Calculated properties

Compound; Symmetry; Case; Functional; Result; experimental value
CoPt₃; Pm3̄m; -1.5% uniaxial strain along [110]; MACE-MPA-0 (machine-learned potential); volume 15 Å³/atom; unstrained CoPt3 (Pm-3m): volume 14.06 Å³/atom (diffraction)
A7 P; R-3m; +1% uniaxial strain along [1-100]; HSE06+D3(BJ); density of states within about 0.2 eV of the Fermi level 0.101 states/eV per atom; -
FeCdIn₅; Ama2; -; PBEsol; volume 22 Å³/atom; -
BaAgAlF6; P312; at 1.5 GPa; HSE06; calculated band gap 5.1 eV; -
Zr₂Pt₂Te₃Se₅; Pm; -0.8% uniaxial strain along [010]; rev-vdW-DF2; volume 25 Å³/atom; -
Au5Ag4; I4/mmm; -; PET-MAD-S 1.6 (machine-learned potential); formation energy 0.0 eV/atom; -
3R-tantalum(IV) selenide; -; -; SCAN; "density of states within about 0.2 eV of the Fermi level 0.768 states/eV per atom; mean Fermi velocity 2.739 10⁵ m/s"; -
Ru₃Ni₃Ge₂Si₂; Cm; -1% biaxial strain in the (010) plane; HSE06; "density of states within about 0.2 eV of the Fermi level 0.370 states/eV per atom; energy relative to the unstrained cell 1.977 meV/atom; mean in-plane stress, positive in tension -2.224 GPa"; -